How well do first-principles methods describe MnC6N2H4Br2 (P21)?

Volume
- calculated, r2SCAN+rVV10: 14.58 Å³/atom
- measured: 15.32 Å³/atom (298 K, diffraction)